monoclinic CaY$_{2}$PdO$_{6}$ in P2$_{1}$/c
functional: r2SCAN
remark: has imaginary modes; without LO-TO splitting
top optical phonon: 641 cm⁻¹

monoclinic Bi$_{2}$AsS$_{2}$ in C2/m
functional: r2SCAN+rVV10
remark: without LO-TO splitting
top optical phonon: 290 cm⁻¹

rhombohedral Tl$_{3}$SbS$_{3}$ in R3m
functional: r2SCAN+rVV10
remark: without LO-TO splitting
top optical phonon: 322 cm⁻¹
experimental value: highest zone-centre phonon = 326 cm⁻¹ (powder, 77 K, infrared absorption)

monoclinic LiBa$_{2}$GaS$_{4}$ in P2$_{1}$/m
functional: r2SCAN+rVV10
remark: without LO-TO splitting
top optical phonon: 424 cm⁻¹

triclinic BaAg(SeO$_{4}$)$_{2}$ in P$\bar{1}$
functional: r2SCAN
remark: without LO-TO splitting
top optical phonon: 893 cm⁻¹

orthorhombic BaZnOS (barium zinc oxysulfide) in Cmcm
functional: r2SCAN
remark: without LO-TO splitting
top optical phonon: 608 cm⁻¹

NiSbBO5 in C2/c, #15
functional: r2SCAN+U
remark: has imaginary modes; without LO-TO splitting
top optical phonon: 952 cm⁻¹

WMoO6 in P21/c
functional: r2SCAN
remark: has imaginary modes; without LO-TO splitting
top optical phonon: 1030 cm⁻¹

monoclinic TeS$_{2}$ (tellurium disulfide) in C2
functional: r2SCAN+rVV10
remark: without LO-TO splitting
top optical phonon: 413 cm⁻¹

orthorhombic NaMg$_{2}$(SeO$_{3}$)$_{2}$(OH) in Pnma
functional: r2SCAN
remark: without LO-TO splitting
top optical phonon: 3804 cm⁻¹

BiGeSbO6 in P-31c
functional: r2SCAN
remark: without LO-TO splitting
top optical phonon: 702 cm⁻¹

monoclinic Mg(BF$_{4}$)$_{2}$ (magnesium fluoroborate) in C2/m
functional: r2SCAN+rVV10
remark: without LO-TO splitting
top optical phonon: 1230 cm⁻¹

cubic antiperovskite Mg$_{3}$SbN
functional: r2SCAN
remark: without LO-TO splitting
top optical phonon: 457 cm⁻¹

orthorhombic Co$_{3}$(BO$_{3}$)$_{2}$ (cobalt(II) orthoborate) in Pnnm
functional: r2SCAN+U
remark: without LO-TO splitting
top optical phonon: 1282 cm⁻¹

Gd2S3-type scandium(III) oxide in Pnma
functional: r2SCAN
remark: without LO-TO splitting
top optical phonon: 681 cm⁻¹
experimental value: Sc2O3 (Ia-3): highest zone-centre phonon = 669 cm⁻¹ (powder, Raman)

AgScV2O7 in C2
functional: r2SCAN
remark: without LO-TO splitting
top optical phonon: 927 cm⁻¹